Computed values

crystal  space group  system  measured  method  remark  result
LiRuIn2  Fm-3m  +3% biaxial strain in the (110) plane  -  SevenNet-0 (machine-learned potential)  without LO-TO splitting  maximum zone-center phonon frequency (no LO-TO splitting) 264 cm⁻¹
H4MgCdO4  -  sheet, +4% biaxial strain in its plane  -  HSE06@PBE  -  ionization potential 5.7 eV
molybdic anhydride  Pm-3m, no. 221  -  MoO3 (Pnma): formation enthalpy -180 kcal/mol  GGA-PBE  -  E_form -1.8 eV/atom
Hg6SSe5  P3m1, no. 156  -  -  PET-OMat-S (machine-learned potential)  -  E_form -0.2 eV/atom
γ-Ca2SiO4  Pnma  -  -  HSE06@PBE  -  computed bandgap energy 6.0 eV
ordered Hf0.75Ti0.25O2  I-42m, no. 121  -  -  SevenNet-l3i5 (machine-learned potential)  -  V/N 11 Å³/atom
Fe2CoNi2  R-3m  -  -  MEAM (force field)  -  V/N 11 Å³/atom
silicon(IV) oxide  I41/amd, no. 141  -  SiO2 (amorphous): electron mass 0.5 m_e (film, tunnelling effective mass, thermally grown thin oxide, Fowler-Nordheim tunnelling)  GGA-PBEsol  -  effective mass of electrons 0.42 m_0
B2 YZn  Pm-3m  -  volume 22.56 Å³/atom (diffraction)  GGA-PBEsol  -  V/N 22 Å³/atom
SbGaS2Te  Imm2, no. 44  -  -  r²SCAN  -  lattice constant a 7.264 Å; lattice parameter b 8.891 Å; length of lattice vector c 9.607 Å; density 4.102 g/cc; avg. NN distance rNN 2.441 Å
NbReS2Se2  R3m, no. 160  (0001) in-plane biaxial strain of +1%  -  PBE+D3(BJ)  -  strain energy per atom 2.330 meV per atom; average in-plane stress (σxx + σyy)/2 (tensile > 0) 1.971 GPa
TiMoS5  Pmn21, no. 31  -  -  RPBE  doubtful: the cell's symmetry or starting geometry may have kept it from a lower structure  electronic density of states near the Fermi level (within about 0.4 eV) 0.452 states/eV per atom
ordered PdGe0.5Si0.5  Pmma, no. 51  -  -  r²SCAN  doubtful: it includes the strain energy of another functional's geometry  E_form -0.4 eV/atom
WMoS2Se2  P3m1, no. 156  pressure: 1.5 GPa  -  PBE+D3(BJ)  -  relative volume variation -2.579 %
La2SbBi  R-3m, no. 166  -  -  GGA-PBE  -  electronic density of states near the Fermi level (within about 0.2 eV) 0.166 states/eV per atom; ⟨vF⟩ 5.996 10⁵ m/s
TiYSc2O6  R32, no. 155  pressure: 10 GPa  -  GGA-PBE  -  net magnetic moment μ 0.1 μB/atom